WSnO4 in P21/c, #14 | hybrid DFT (HSE06) | volume: 15.5 Å³/atom; vs experiment: WSnO4 (Pnna): volume = 13.65 Å³/atom (diffraction)
Al2In2Ba in I4/mmm, #139 | r2SCAN+rVV10 | volume: 26.3 Å³/atom